Computed values

HfTi2NbN4 (hafnium titanium niobium nitride) (P4mm, no. 99), N-site B (next to 1 Hf, 4 Nb and 1 Ti), substituted fraction x = 1/16 by HSE06 (remark: doubtful) -> substitution energy 1.0 eV
V-Pt compound VPt3 (P21/m, no. 11) by r²SCAN+rVV10 -> volume 14 Å³/atom [lab value: VPt3 (Pm-3m): volume 14.49 Å³/atom (diffraction)]
Y2AsTe (C2/m) by HSE06 -> volume 27 Å³/atom
CaHOAt (C2/m, no. 12), At-site Te, substituted fraction x = 1/8 by DD-RSH-CAM -> calculated widest gap near the Fermi level 3.232 eV, calculated gap between filled and empty levels 0.000 eV
BeCdHgTe3 (beryllium cadmium mercury telluride) (Cm, no. 8), (010) surface, film thickness 4.3 Å by PBEsol -> calculated band gap 1.9 eV
CsKNa2Te2 (cesium potassium sodium telluride) (P4mm, no. 99), Te-site Br (site 2 of 2), substituted fraction x = 1/8 by r²SCAN -> lattice constant a 5.178 Å, lattice constant c 8.741 Å, mean distance from the doped site to its 4 nearest neighbours 3.016 Å, change in volume per atom 2.227 %
CdI2 (cadmium iodide), I-site S in a sheet, substituted fraction x = 1/24 by PBEsol -> electron affinity 6.1 eV
RbZn2BO3Br2 (R32) by r²SCAN0 -> calculated widest gap near the Fermi level 6.341 eV, calculated gap between filled and empty levels 6.341 eV [lab value: optical gap 5.79 eV (UV absorption edge)]
WAs2 (tungsten arsenide) (C2/m, no. 12), W-site Sn, doped with 8.33% tin by HSE03 -> density of states within about 0.4 eV of the Fermi level 0.341 states/eV per atom
ZrTiGe2O8 (Cm, no. 8), neutral Ti-on-Ge antisite (5-fold site), 36-atom supercell, elemental reference states by SevenNet-l3i5+D3(BJ) (machine-learned potential) -> formation energy -4.5 eV
HgZn4SeTe4 (Cm), (010) surface, 4.3 Å film by r²SCAN -> ionization potential 5.6 eV
Ni-Au-In compound NiAu2In (P4/mmm, no. 123), neutral Ni-on-In antisite, 32-atom supercell, elemental reference states by PBEsol -> formation energy 0.8 eV
Ca-Nb-Au compound CaNb11Au4 (C2, no. 5), dopant pair: middle by r²SCAN -> shortest distance between the two Ca atoms 3.161 Å
Cs5HF4 (I4/m, no. 87) by r²SCAN -> volume 28 Å³/atom
Zr-Zn compound Zr2Zn3 (P4/mbm, no. 127), neutral vacant Zn site (9-fold site), Zr-rich limit, 30-atom supercell by PET-OMAD-S (machine-learned potential) -> formation energy 1.1 eV
Pt-Cu-Al compound Pt4Cu3Al3 (P3m1, no. 156) by HSEsol -> calculated band gap 0.0 eV
La3FeGa3Ge2 (P-62m), (10-10) surface, 12.3 Å film by PBEsol -> surface energy 1.0 J/m2
zinc-blende HgSe, Hg-site Mn, substituted fraction x = 1/16 by r²SCAN -> calculated gap between filled and empty levels 0.000 eV
Ca3Ag2F8 (calcium silver fluoride) (P2/m, no. 10), (001) surface, film thickness 9.6 Å by SevenNet-0 (machine-learned potential) -> surface energy 0.3 J/m2
ilmenite-type MgSiO3, Mg-site Co, substituted fraction x = 1/8 by r²SCAN -> lattice constant a 4.731 Å, lattice constant c 13.59 Å, mean distance from the doped site to its 6 nearest neighbours 2.104 Å, change in volume per atom 0.255 %
KTl2Br3 (potassium thallium bromide) (Immm, no. 71), (010) surface, film thickness 9.8 Å by PBEsol -> surface energy 0.1 J/m2
La-Pd-Zn compound La4PdZn (P4/mcc, no. 124), (101) surface, film thickness 4.7 Å by PBEsol -> density of states within about 0.2 eV of the Fermi level 1.455 states/eV per atom
Ni6In2C (P4/mmm), neutral N interstitial, 36-atom cell, from the pure elements by vdW-DF-cx (remark: doubtful: it includes the strain energy of another functional's geometry) -> formation energy 1.9 eV
SrY3Zn4 (P4/mmm), neutral Y vacancy (site 2 of 3), 32-atom cell, from the pure elements by HSE06 (remark: doubtful: it includes the strain energy of another functional's geometry) -> formation energy 2.0 eV